Simulation summary

At the PBEsol level, the (001) surface of ZrSb (P213) (11.2 Å film) shows an electron work function of 4.02 eV.
At the LDA level, the (110) surface of Cd3SeS2 (Cmc21) (18.8 Å film) shows an E$_{vac}$ − E$_{VBM}$ of 5.99 eV.
At the PBE+D2 level, the ilmenite lithium metaniobate(0001) surface (9.5 Å film) shows a conduction band minimum below the vacuum level of 2.66 eV. Measurements on LiNbO3 (R3c) find an electron affinity of 1.5 eV.
At the PBE level, the InCu$_3$O$_2$(100) surface (No. 3) (4.6 Å film) shows a mean nearest-neighbour distance of 1.924 angstrom, a slab thickness d between the centres of the outermost atoms of 3.018 angstrom and a minimum nearest-neighbour distance of 1.829 angstrom.
According to PBE, a slab cut parallel to the (11$\bar{2}$0) plane of CrNiTe$_2$ (about 8 Å thick, with S for the outermost Te) (remark: doubtful) has a net magnetic moment μ of 0.54 μ_B/atom.
According to r2SCAN, Si incorporated on the Al sublattice (site 4 of 5) in InAl$_5$As$_6$ (No. 1) (1 in 10) has a lattice parameter a of 4.074 angstrom, a unit-cell parameter b of 6.645 angstrom, a c-axis lattice parameter of 10.67 angstrom, a ⟨d$_{NN}$⟩ (dopant site, 4-fold coordination) of 2.431 angstrom and a per-atom volume change ΔV/V$_0$ of -0.200 %.
According to AM05, the In$_3$PAs$_2$(100) surface (No. 44) (8.5 Å film) has a conduction band minimum below the vacuum level of 3.93 eV.
According to HSE06@PBE, an ultrathin sheet of ordered GaTe$_{0.5}$Se$_{0.5}$ (No. 156) (2 layers) has a theoretical band-gap energy of 1.63 eV. In the lab, GaTe0.5Se0.5 (alloy, monoclinic, C2/m) shows a band gap of 1.8 eV (nanostructure, photoluminescence).
At the PBEsol level, lutetium sesquiselenide (Lu$_2$Se$_3$) (No. 71) shows a formation energy per atom of -1.78 eV/atom.
According to SevenNet-l3i5 (machine-learned potential), a sheet of Bi2Te3-type In2Te3 (R-3m) (1 layer) (remark: doubtful: it includes the strain energy of another functional's geometry) has a formation energy per atom of -0.25 eV/atom.
At the PBE level, fct CoPt shows a density of states within about 0.2 eV of the Fermi energy of 1.063 states/eV per atom, a ⟨v$_F$⟩ of 4.008 10⁵ m/s, a degree of spin polarisation around E$_F$ of -62.20 % and a max. atomic spin moment m$_s$ of 1.879 μ_B. Experiment gives CoPt (P4/mmm) an ordered moment of 1.7 μB (for Co, on a powder).
According to MACE-MPA-0 (machine-learned potential), BaZrGe$_2$ (No. 31) has a bulk modulus of 60 GPa.
At the PBEsol level, the neutral vanadium vacancy in TaSbV$_2$O$_{10}$ (No. 75) (28-atom cell) shows a mean outward relaxation of the nearest neighbours around the defect of -0.264 angstrom and a maximum change in position of a host atom of 0.663 angstrom.
According to WC, YAl2Si2 (P-3m1) has a N(E$_F$) of 0.317 states/eV per atom.
At the PBEsol level, Li8Cd4Sn3Pd (Pm-3m) shows a volume of 17.1 Å3/atom.
According to HSE06, PdPtTe$_4$O$_{10}$ (No. 2) has a theoretical smallest valence-to-conduction band gap at the same k-point of 2.067 eV.
According to PBEsol, the Ge$_2$N$_2$O(010) surface (No. 36) (11.7 Å film) (remark: doubtful: it includes the strain energy of another functional's geometry) has a specific surface energy of 1.57 J m⁻².
According to PBEsol, CdZnS2 (P3m1) has a theoretical max. energy gap near E$_F$ of 1.254 eV and a theoretical highest occupied to lowest unoccupied eigenvalue gap of 1.254 eV.
According to HSE06@PBE, a sheet of PbFI (P4/nmm) (2 layers) has a theoretical band-gap energy of 2.82 eV.
According to HSE06@PBE, beta-lithium metagallate has a theoretical band-gap energy of 5.02 eV. In experiments on LiGaO2 (Pna21), the band gap is 5.6 eV (powder, optical band gap).
According to RPBE+D3, a sheet of As4P3I3 (Cm) (1 layer) (remark: doubtful) has a conduction band minimum below the vacuum level of 4.82 eV.
According to PBE, Sb incorporated on the Se sublattice in Mg$_6$S$_5$Se (No. 156) (1 in 4) (remark: doubtful: the moment doesn't fit the electron count, so bands are partly filled on this k-mesh) has a total spin moment per cell of 0.776 μ_B and a max. atomic spin moment m$_s$ of 0.435 μ_B.
At the PBE+D3(BJ) level, ordered LiGa$_{0.5}$In$_{0.5}$O$_2$ (No. 20) shows an effective mass of electrons of 0.38 m_0.
At the r2SCAN level, Ta incorporated on the vanadium sublattice in VCrCSi (No. 160) (25% Ta) shows a density of states within about 0.4 eV of the Fermi energy of 0.513 states/eV per atom, a degree of spin polarisation around E$_F$ of 9.50 %, a total spin moment per cell of 10.87 μ_B and a max. atomic spin moment m$_s$ of 2.656 μ_B.